Relaxed structures from a DFT study of Fe on Sb's site in Sb2Te3 (R-3m)

They can include metastable forms and reference structures, such as a clean host or a free molecule. Learned potentials proposed many of the starting structures, and made any amorphous part.

A periodic cell (FeSb37Te57, net moment 5 μB), relaxed in r2SCAN+rVV10:
95
Lattice="-4.2864 9.8991 -10.3073 -15.0026 3.7122 0 -4.2864 12.3739 10.3073" pbc="T T T"
Te -19.284 13.613 -10.301
Sb -17.142 12.374 -8.321
Sb -12.857 12.38 -8.32
Sb -8.571 12.374 -8.328
Te -4.282 7.422 -6.621
Te -14.995 11.136 -6.621
Te -10.711 11.134 -6.626
Te -6.429 11.142 -6.623
Te -17.145 14.855 -6.62
Te -12.841 14.867 -6.626
Te -8.565 14.861 -6.623
Te -10.709 6.185 -3.683
Te -6.418 6.198 -3.672
Te -17.137 9.909 -3.679
Te -12.843 9.9 -3.683
Te -8.554 9.9 -3.673
Te -4.279 9.901 -3.7
Te -14.992 13.608 -3.675
Te -10.679 13.601 -3.659
Te -6.414 13.608 -3.672
Te -17.147 17.311 -3.673
Te -12.866 17.309 -3.66
Te -8.573 17.324 -3.681
Sb -12.856 4.95 -1.991
Sb -8.566 4.95 -1.973
Sb -4.277 4.976 -1.959
Sb -14.986 8.658 -1.986
Sb -10.706 8.661 -1.975
Sb -6.415 8.667 -1.982
Sb -17.135 12.377 -1.99
Sb -12.841 12.365 -1.955
Sb -8.553 12.37 -1.961
Sb -19.285 16.083 -1.983
Sb -15.013 16.074 -1.964
Sb -10.705 16.089 -1.959
Sb -6.426 16.098 -1.974
Sb -17.15 19.808 -1.977
Sb -12.86 19.797 -1.985
Sb -8.569 19.799 -1.984
Te -10.709 3.713 0.002
Te -6.423 3.716 -0.007
Te -2.138 3.715 -0.006
Te -12.852 7.426 -0.003
Te -8.565 7.425 -0.003
Te -14.996 11.133 -0.011
Te -10.706 11.137 0.001
Te -12.856 14.843 0.007
Te -8.569 14.839 0.011
Te -19.286 18.558 -0.004
Te -15.006 18.556 0
Te -10.719 18.558 0.013
Te -21.43 22.273 0.007
Te -17.146 22.273 0.003
Te -12.861 22.272 0.011
Te -4.281 7.569 0.079
Te -6.291 11.057 0.095
Te -17.262 14.777 0.078
Fe -4.29 9.91 1.822
Sb -15.003 6.193 1.984
Sb -10.708 6.192 1.987
Sb -6.404 6.217 1.976
Sb -17.168 9.928 1.97
Sb -12.861 9.9 1.992
Sb -8.53 9.894 1.988
Sb -15.044 13.61 1.977
Sb -10.724 13.604 1.994
Sb -6.417 13.569 1.98
Sb -17.161 17.288 1.973
Sb -12.866 17.317 1.986
Sb -8.572 17.311 1.989
Sb -19.292 21.018 1.989
Sb -15.011 21.023 1.986
Sb -10.716 21.035 1.984
Te -6.239 8.766 3.47
Te -17.346 12.485 3.457
Te -19.287 15.857 3.465
Te -15.016 8.683 3.678
Te -10.696 8.667 3.685
Te -12.887 12.376 3.685
Te -8.567 12.367 3.693
Te -15.018 16.075 3.685
Te -10.719 16.084 3.692
Te -6.425 16.058 3.684
Te -17.157 19.769 3.683
Te -12.86 19.797 3.686
Te -15.015 11.143 6.62
Te -10.712 11.137 6.62
Te -6.426 11.126 6.619
Te -17.152 14.843 6.617
Te -12.851 14.848 6.623
Te -8.564 14.875 6.646
Te -19.287 18.543 6.616
Sb -15.003 13.617 8.321
Sb -10.712 13.617 8.336
Sb -6.42 13.609 8.331

A periodic cell (FeSb19Te30, net moment 5 μB), relaxed in HSE06 with forces of up to 0.12 eV/Å left:
50
Lattice="10.7161 -3.7122 0 -4.2864 2.4748 -10.3073 0 14.8487 0" pbc="T T T"
Te -2.148 6.194 -10.272
Te 2.147 6.173 -10.296
Te 6.426 6.185 -10.281
Te -0.003 9.895 -10.302
Te 2.157 13.711 -10.266
Te 0.102 2.41 -10.227
Te 4.168 2.414 -10.209
Fe 2.13 1.239 -8.542
Sb 0.046 12.395 -8.372
Sb 4.28 12.38 -8.367
Sb -2.103 16.088 -8.37
Sb 6.372 1.238 -8.325
Sb -0.012 4.917 -8.315
Sb 4.268 4.921 -8.326
Sb 2.148 8.642 -8.333
Sb -2.14 8.67 -8.299
Sb 6.449 8.678 -8.316
Te 4.073 0.106 -6.859
Te 2.116 3.463 -6.874
Te 0.161 14.938 -6.88
Te 4.265 7.432 -6.66
Te 2.128 11.163 -6.68
Te 6.408 11.164 -6.678
Te -2.173 3.707 -6.649
Te 6.411 3.722 -6.643
Te -0.008 7.422 -6.64
Te -2.142 11.194 -6.648
Te 6.439 -1.233 -3.703
Te 4.289 9.891 -3.653
Te 8.599 9.915 -3.662
Te 2.168 13.608 -3.65
Te 0.048 2.488 -3.593
Te 4.317 2.486 -3.614
Te 8.596 2.452 -3.627
Te 2.138 6.162 -3.582
Te 6.447 6.179 -3.628
Te 0.01 9.872 -3.635
Sb 8.594 -2.476 -1.994
Sb 6.436 1.25 -1.991
Sb 6.432 8.675 -1.971
Sb 0.01 12.376 -1.968
Sb 4.291 12.377 -2.015
Sb 2.15 1.245 -1.941
Sb -0.003 4.984 -1.896
Sb 4.284 4.969 -1.903
Sb 8.556 4.968 -1.93
Sb 2.127 8.68 -1.932
Te -0.004 0.009 -0.019
Te 8.564 7.428 -0.01
Te 2.135 11.151 -0.013

A periodic cell (FeSb19Te30, net moment 3 μB), relaxed in HSE06:
50
Lattice="10.7161 -3.7122 0 -4.2864 2.4748 -10.3073 0 14.8487 0" pbc="T T T"
Te -2.146 6.204 -10.303
Te 2.155 13.687 -10.289
Te 0.085 2.414 -10.243
Te 4.196 2.435 -10.233
Fe 2.138 1.24 -8.492
Sb 4.282 12.408 -8.352
Sb 6.359 1.221 -8.313
Sb 0.011 4.896 -8.299
Sb 4.232 4.906 -8.3
Sb 2.136 8.648 -8.321
Sb -2.151 8.658 -8.304
Sb 6.436 8.677 -8.295
Sb 0.032 12.416 -8.349
Sb -2.083 16.07 -8.344
Te 4.145 0.068 -6.807
Te 2.119 3.545 -6.816
Te 0.119 14.894 -6.826
Te 6.411 11.149 -6.66
Te 2.131 11.184 -6.664
Te -2.147 3.691 -6.633
Te 6.399 3.72 -6.624
Te -0.018 7.437 -6.633
Te 4.251 7.442 -6.638
Te -2.157 11.175 -6.634
Te 6.436 -1.246 -3.707
Te 6.44 6.169 -3.651
Te 4.297 9.891 -3.677
Te 8.602 9.9 -3.678
Te 2.168 13.623 -3.663
Te 0.036 2.5 -3.609
Te 4.306 2.478 -3.636
Te 8.591 2.451 -3.644
Te 2.134 6.18 -3.599
Te 0.018 9.88 -3.647
Sb 8.595 -2.473 -1.995
Sb 6.436 1.25 -2.013
Sb 2.158 1.261 -1.957
Sb 8.559 4.968 -1.953
Sb 6.446 8.675 -1.987
Sb 0.014 12.387 -1.981
Sb 4.298 12.375 -2.023
Sb -0.009 4.978 -1.903
Sb 4.275 4.972 -1.916
Sb 2.132 8.666 -1.94
Te 0.001 0.021 -0.03
Te 6.431 3.7 -0.001
Te 0.007 7.439 -0.005
Te 4.29 7.405 -0.01
Te 8.565 7.424 -0.026
Te 2.133 11.152 -0.016

A periodic cell (FeSb19Te30, charge -1, net moment 4 μB), relaxed in HSE06:
50
Lattice="10.7161 -3.7122 0 -4.2864 2.4748 -10.3073 0 14.8487 0" pbc="T T T"
Te -2.148 6.196 -10.288
Te 2.154 6.179 -10.3
Te -4.281 9.903 -10.303
Te 2.148 13.688 -10.296
Te 0.084 2.427 -10.25
Te 4.202 2.433 -10.243
Fe 2.13 1.238 -8.472
Sb 0.031 12.424 -8.358
Sb 4.281 12.399 -8.367
Sb -2.078 16.072 -8.37
Sb 6.362 1.226 -8.337
Sb 0.009 4.899 -8.312
Sb 4.247 4.91 -8.307
Sb 2.142 8.65 -8.333
Sb -2.147 8.666 -8.313
Sb 6.443 8.68 -8.331
Te 4.135 0.069 -6.824
Te 2.123 3.538 -6.831
Te 0.1 14.898 -6.829
Te -2.154 3.699 -6.654
Te 4.256 7.431 -6.657
Te -2.155 11.185 -6.654
Te 2.125 11.177 -6.673
Te 6.409 11.157 -6.687
Te 6.406 3.714 -6.638
Te -0.014 7.432 -6.641
Te 6.443 -1.235 -3.694
Te 0.013 9.875 -3.65
Te 4.298 9.895 -3.655
Te 8.598 9.919 -3.663
Te 2.161 13.62 -3.657
Te 0.045 2.491 -3.605
Te 4.32 2.473 -3.621
Te 8.597 2.45 -3.635
Te 2.145 6.163 -3.594
Te 6.443 6.167 -3.635
Sb 8.595 -2.461 -1.964
Sb 6.442 1.25 -1.989
Sb 6.437 8.698 -1.964
Sb -0.003 12.382 -1.984
Sb 4.296 12.377 -2.014
Sb 2.166 1.251 -1.936
Sb -0.013 4.959 -1.889
Sb 4.282 4.98 -1.901
Sb 8.552 4.967 -1.94
Sb 2.116 8.652 -1.933
Te -0.005 0.01 -0.026
Te 4.286 7.416 -0.005
Te 8.563 7.42 -0.018
Te 2.134 11.147 -0.014

A periodic cell (FeSb19Te30, charge -2, net moment 3 μB), relaxed in HSE06:
50
Lattice="10.7161 -3.7122 0 -4.2864 2.4748 -10.3073 0 14.8487 0" pbc="T T T"
Te 0.083 2.42 -10.264
Te 4.2 2.434 -10.251
Te -2.147 6.194 -10.282
Te 2.156 6.179 -10.298
Te 6.431 6.191 -10.294
Te 0.003 9.901 -10.306
Te 2.144 13.713 -10.292
Fe 2.13 1.227 -8.473
Sb 0.036 12.423 -8.366
Sb 4.276 12.409 -8.359
Sb -2.08 16.07 -8.371
Sb 6.367 1.219 -8.341
Sb 0.023 4.89 -8.315
Sb 4.262 4.91 -8.314
Sb -2.125 8.664 -8.317
Sb 2.158 8.651 -8.344
Sb 6.455 8.68 -8.349
Te 4.125 0.088 -6.823
Te 2.127 3.516 -6.844
Te 0.099 14.909 -6.836
Te -2.162 3.708 -6.675
Te 6.413 3.714 -6.663
Te -0.008 7.42 -6.662
Te 4.265 7.43 -6.676
Te -2.143 11.19 -6.669
Te 2.127 11.174 -6.684
Te 6.403 11.165 -6.702
Te 6.439 -1.235 -3.68
Te 8.597 9.913 -3.656
Te 0.038 2.492 -3.595
Te 4.314 2.484 -3.609
Te 8.599 2.459 -3.619
Te 2.147 6.156 -3.576
Te 6.447 6.176 -3.615
Te 0.019 9.871 -3.642
Te 4.296 9.88 -3.646
Te 2.158 13.628 -3.646
Sb 8.571 -2.465 -1.958
Sb 6.432 1.251 -1.981
Sb 6.426 8.677 -1.967
Sb -0.009 12.39 -1.998
Sb 4.292 12.379 -1.991
Sb 2.148 1.258 -1.924
Sb -0.024 4.95 -1.879
Sb 4.27 4.969 -1.897
Sb 8.56 4.962 -1.917
Sb 2.114 8.65 -1.944
Te -0.005 0.009 -0.028
Te 8.569 7.431 -0.008
Te 2.137 11.147 -0.014

A periodic cell (FeSb19Te30, net moment 5 μB), relaxed in DD-RSH-CAM:
50
Lattice="10.7161 -3.7122 0 -4.2864 2.4748 -10.3073 0 14.8487 0" pbc="T T T"
Te -2.151 6.193 -10.268
Te 2.148 6.173 -10.294
Te 6.423 6.184 -10.279
Te -0.003 9.897 -10.299
Te 2.157 13.707 -10.27
Te 0.094 2.415 -10.232
Te 4.172 2.417 -10.209
Fe 2.127 1.234 -8.535
Sb 0.042 12.39 -8.364
Sb 4.28 12.377 -8.359
Sb -2.108 16.089 -8.36
Sb 6.374 1.24 -8.312
Sb -0.009 4.923 -8.303
Sb 4.267 4.924 -8.311
Sb 2.145 8.644 -8.322
Sb -2.138 8.672 -8.288
Sb 6.448 8.679 -8.309
Te 4.078 0.102 -6.821
Te 2.111 3.475 -6.832
Te 0.153 14.932 -6.844
Te 2.126 11.161 -6.652
Te 6.406 11.165 -6.65
Te -2.175 3.713 -6.619
Te 6.413 3.726 -6.613
Te -0.012 7.425 -6.609
Te 4.265 7.434 -6.632
Te -2.142 11.198 -6.619
Te 6.439 -1.234 -3.734
Te 8.602 2.454 -3.658
Te 6.449 6.168 -3.664
Te 0.012 9.871 -3.663
Te 4.291 9.887 -3.684
Te 8.605 9.915 -3.691
Te 2.166 13.608 -3.681
Te 0.046 2.494 -3.628
Te 4.319 2.489 -3.639
Te 2.146 6.166 -3.612
Sb 8.59 -2.474 -2.004
Sb 2.14 1.247 -1.955
Sb 6.438 1.249 -1.998
Sb 6.435 8.658 -1.993
Sb 0.01 12.375 -1.978
Sb 4.288 12.375 -2.026
Sb 0.005 4.988 -1.914
Sb 4.288 4.965 -1.912
Sb 8.56 4.962 -1.941
Sb 2.131 8.682 -1.942
Te -0.001 0.008 -0.018
Te 8.562 7.426 -0.007
Te 2.138 11.152 -0.011

A periodic cell (FeSb19Te30, net moment 3 μB), relaxed in DD-RSH-CAM:
50
Lattice="10.7161 -3.7122 0 -4.2864 2.4748 -10.3073 0 14.8487 0" pbc="T T T"
Te 0.066 2.427 -10.258
Te -2.148 6.203 -10.302
Te 2.158 13.672 -10.304
Te 4.214 2.447 -10.248
Fe 2.137 1.234 -8.476
Sb 6.364 1.219 -8.297
Sb 0.013 4.906 -8.29
Sb 4.234 4.911 -8.289
Sb -2.149 8.659 -8.297
Sb 2.134 8.653 -8.314
Sb 6.436 8.674 -8.294
Sb 0.02 12.41 -8.336
Sb 4.284 12.404 -8.341
Sb -2.095 16.067 -8.331
Te 4.168 0.053 -6.753
Te 2.112 3.578 -6.763
Te 0.083 14.881 -6.774
Te -2.151 3.698 -6.606
Te 6.401 3.724 -6.598
Te -0.022 7.44 -6.607
Te 4.253 7.443 -6.617
Te 6.405 11.145 -6.635
Te -2.161 11.17 -6.609
Te 2.13 11.183 -6.637
Te 6.439 -1.247 -3.733
Te 4.309 2.479 -3.659
Te 8.599 2.455 -3.674
Te 6.446 6.158 -3.687
Te 0.021 9.878 -3.672
Te 4.3 9.889 -3.707
Te 8.604 9.898 -3.705
Te 2.168 13.625 -3.692
Te 0.035 2.505 -3.648
Te 2.143 6.185 -3.628
Sb 8.591 -2.469 -2.006
Sb 6.439 1.248 -2.013
Sb 2.149 1.263 -1.969
Sb 8.565 4.961 -1.963
Sb 2.14 8.666 -1.951
Sb 6.447 8.661 -2.007
Sb 0.013 12.388 -1.991
Sb 4.296 12.376 -2.031
Sb -0.004 4.976 -1.922
Sb 4.28 4.968 -1.93
Te 0.003 0.021 -0.029
Te 6.431 3.7 0
Te 0.004 7.436 -0.002
Te 4.291 7.41 -0.005
Te 8.566 7.423 -0.023
Te 2.136 11.153 -0.013

A periodic cell (FeSb19Te30, charge -1, net moment 4 μB), relaxed in DD-RSH-CAM:
50
Lattice="10.7161 -3.7122 0 -4.2864 2.4748 -10.3073 0 14.8487 0" pbc="T T T"
Te 0.069 2.435 -10.261
Te 4.216 2.442 -10.252
Te -2.149 6.195 -10.286
Te 2.154 6.178 -10.298
Te 6.431 6.189 -10.3
Te 2.148 13.676 -10.306
Fe 2.128 1.236 -8.451
Sb 4.282 12.396 -8.355
Sb -2.086 16.071 -8.358
Sb 6.37 1.225 -8.319
Sb 0.012 4.907 -8.301
Sb 4.248 4.916 -8.295
Sb -2.147 8.666 -8.303
Sb 2.142 8.652 -8.323
Sb 6.442 8.679 -8.323
Sb 0.022 12.421 -8.345
Te 4.16 0.057 -6.775
Te 2.118 3.565 -6.777
Te 0.069 14.886 -6.778
Te 6.407 11.156 -6.661
Te -2.154 3.702 -6.624
Te 6.407 3.718 -6.61
Te -0.017 7.434 -6.615
Te 4.257 7.432 -6.632
Te -2.159 11.182 -6.626
Te 2.123 11.175 -6.644
Te 6.443 -1.234 -3.726
Te 8.601 2.452 -3.665
Te 6.445 6.158 -3.672
Te 0.015 9.875 -3.678
Te 4.299 9.892 -3.686
Te 8.599 9.918 -3.694
Te 2.16 13.623 -3.688
Te 0.043 2.495 -3.646
Te 4.321 2.475 -3.649
Te 2.155 6.167 -3.628
Sb 8.591 -2.458 -1.981
Sb 6.443 1.248 -1.994
Sb 8.556 4.961 -1.952
Sb 6.441 8.686 -1.982
Sb -0.003 12.381 -1.996
Sb 4.293 12.378 -2.026
Sb 2.16 1.254 -1.949
Sb -0.009 4.959 -1.906
Sb 4.285 4.974 -1.914
Sb 2.122 8.653 -1.947
Te -0.002 0.01 -0.027
Te 4.287 7.42 0.001
Te 8.562 7.42 -0.016
Te 2.136 11.149 -0.014

A periodic cell (FeSb19Te30, charge -2, net moment 5 μB), relaxed in DD-RSH-CAM:
50
Lattice="10.7161 -3.7122 0 -4.2864 2.4748 -10.3073 0 14.8487 0" pbc="T T T"
Te 0.068 2.427 -10.275
Te 4.217 2.446 -10.263
Te -2.146 6.192 -10.278
Te 2.156 6.177 -10.297
Te 6.428 6.188 -10.293
Te 0.004 9.904 -10.303
Te 2.144 13.696 -10.306
Fe 2.129 1.224 -8.452
Sb 0.028 12.419 -8.354
Sb -2.091 16.069 -8.359
Sb 6.371 1.22 -8.326
Sb 0.024 4.897 -8.303
Sb 4.261 4.914 -8.301
Sb -2.127 8.668 -8.306
Sb 2.154 8.653 -8.334
Sb 6.453 8.679 -8.339
Sb 4.275 12.408 -8.348
Te 4.154 0.074 -6.77
Te 2.124 3.547 -6.79
Te 0.062 14.893 -6.788
Te 4.266 7.433 -6.654
Te 2.123 11.169 -6.658
Te 6.398 11.162 -6.679
Te -2.164 3.71 -6.649
Te 6.415 3.715 -6.637
Te -0.011 7.423 -6.638
Te -2.147 11.185 -6.642
Te 6.442 -1.235 -3.709
Te 0.021 9.87 -3.668
Te 4.297 9.877 -3.676
Te 8.597 9.913 -3.683
Te 2.157 13.632 -3.674
Te 0.036 2.495 -3.632
Te 4.317 2.487 -3.633
Te 8.605 2.462 -3.645
Te 2.155 6.163 -3.602
Te 6.45 6.167 -3.648
Sb 8.57 -2.463 -1.975
Sb 6.435 1.247 -1.99
Sb 2.12 8.65 -1.955
Sb 6.43 8.669 -1.983
Sb -0.008 12.389 -2.012
Sb 4.291 12.379 -2.006
Sb 2.144 1.261 -1.94
Sb -0.017 4.952 -1.896
Sb 4.276 4.966 -1.91
Sb 8.565 4.958 -1.931
Te -0.004 0.009 -0.028
Te 8.568 7.433 -0.007
Te 2.137 11.149 -0.014
